Calculated properties

PET-OMat-S (machine-learned potential) run on intermetallic La₂Ce₂Au₃Ga [Pmm2], 1/1 SL finished: formation energy = -0.67 eV atom⁻¹
r2SCAN meta-GGA run on Sc₂VPO₈ [I4̄m2], 1/1 SL finished: CBM effective mass = 1.63 m0
PET-OMat-S (machine-learned potential) run on UAsS [P4/nmm] finished: V/N = 20.0 Å³/atom [observed: volume = 20.18 Å³/atom (diffraction)]
DFT-LDA run on rocksalt InSb [Fm3̄m] finished: DOS within ~0.4 eV of EF = 0.610 states/eV per atom
r2SCAN meta-GGA run on intermetallic HfSnPb [C2/m], 2/2 SL finished: density ρ = 11.71 g/cm³, mean NN distance = 2.998 Å, length of lattice vector a = 15.78 Å, b-axis length = 4.196 Å, cell length c = 8.645 Å, conventional-cell β = 90.01 deg
DFT (PBEsol) run on indium gallium phosphide (InGaP₂) [P4̄2₁m], 2/2 SL finished: hole conductivity effective mass (directional harmonic mean) = 0.458 m0
DFT-LDA run on MnNiSeS [Pmm2], 1/1 SL finished: DOS within ~0.4 eV of EF = 0.606 states/eV per atom
DFT (PBEsol) run on intermetallic W₂Co₅Ir₅ [Pmmm], 1/1 SL finished: DOS within ~0.4 eV of EF = 1.037 states/eV per atom, spin polarization P close to the Fermi level = -0.45 %, maximum atom-resolved spin moment = 0.425 μB
revTPSS run on intermetallic La₂FeRuAl₆ [P4/mmm], 2/2 SL (remark: doubtful: it includes the strain energy of another functional's geometry) finished: formation energy = -0.41 eV atom⁻¹
r2SCAN meta-GGA run on SrNiRuSiGe [Imm2], 3/3 SL finished: average distance from Si to its 4 nearest neighbors = 2.338 Å
r2SCAN meta-GGA run on barium strontium magnesium oxide (BaSrMg₂O₈) [C2], 1/1 SL finished: hole conductivity effective mass (directional harmonic mean) = 2.086 m0
r2SCAN meta-GGA run on scandium indium sulfide (Sc₃InS₆) [R3] finished: CBM effective mass = 0.77 m0
r2SCAN meta-GGA run on Hf3Nb3Si2 [R-3], 2 + 2 superlattice finished: DOS within ~0.4 eV of EF = 0.932 states/eV per atom
HSE06 hybrid DFT run on GdYIn2Al4 [P4/mmm], 1 + 1 superlattice finished: magnetic moment = 0.89 μB per atom
PET-OMAD-S (machine-learned potential) run on magnesium aluminum sulfide (MgAl₂S₄) [I4̄] finished: formation energy = -1.19 eV atom⁻¹
DFT (PBEsol) run on intermetallic TaTi [P4/mmm], 3/3 SL finished: V/N = 17.1 Å³/atom
RPA@r2SCAN run on hexagonal YSi₂ finished: formation energy = -0.53 eV atom⁻¹
DFT (PBEsol) run on Pd5Pt5Ru2 [Pmma], 2 + 2 superlattice finished: V/N = 14.5 Å³/atom
optB88-vdW run on yttrium lutetium silver telluride (YLuAg₂Te₄) [P3̄m1], 1/1 SL finished: hole conductivity effective mass (directional harmonic mean) = 0.221 m0
SCAN+rVV10 run on niobium carbide (Nb₂C) [P3̄m1] finished: V/N = 14.0 Å³/atom
PET-OMAD-S (machine-learned potential) run on SrPb2 [P-3m1] finished: elastic stiffness constant C44 = 21.10 GPa, Poisson's ratio (Hill) = 0.327, polycrystalline longitudinal sound velocity = 2.381 km s⁻¹, S-wave velocity of the polycrystalline material = 1.207 km s⁻¹, θD from elastic constants = 124.6 K
r2SCAN meta-GGA run on magnesium cadmium telluride (MgCdTe₂) [P4/mmm] finished: calculated band gap = 0.00 eV
rSCAN run on calcium magnesium hydride (Ca₂MgH₆) [P3̄m1] (remark: doubtful: it includes the strain energy of another functional's geometry) finished: formation energy = -0.50 eV atom⁻¹
HSE06 hybrid DFT run on magnesium lead tin sulfide (MgPb₂SnS₄) [C2/m] finished: calculated band gap = 0.86 eV
HSE06 hybrid DFT run on SrLaNO [R3m] finished: V/N = 18.0 Å³/atom
MS-B86bl run on AuCO₃ [R3̄c] finished: DOS within ~0.4 eV of EF = 0.501 states/eV per atom
MACE-MPA-0 (machine-learned potential) run on Nb₂Co₂SiGe [P2₁/m], 2/2 SL finished: θD from elastic constants = 490.5 K
MACE-MPA-0 (machine-learned potential) run on intermetallic Ni₆CuAu [P2/m], 1/1 SL finished: formation energy = 0.10 eV atom⁻¹
WC run on Ir₂SiGeP₂ [Pm], 2/2 SL finished: formation energy = -0.58 eV atom⁻¹
DFT (PBEsol) run on intermetallic VRu₂Zn [P4/mmm] finished: calculated band gap = 0.00 eV
r2SCAN-L run on NaAgCdSeS [P3m1], 2 + 2 superlattice finished: formation energy = -0.71 eV atom⁻¹
HSE06 hybrid DFT run on YAgO2 [P63/mmc] finished: V/N = 16.5 Å³/atom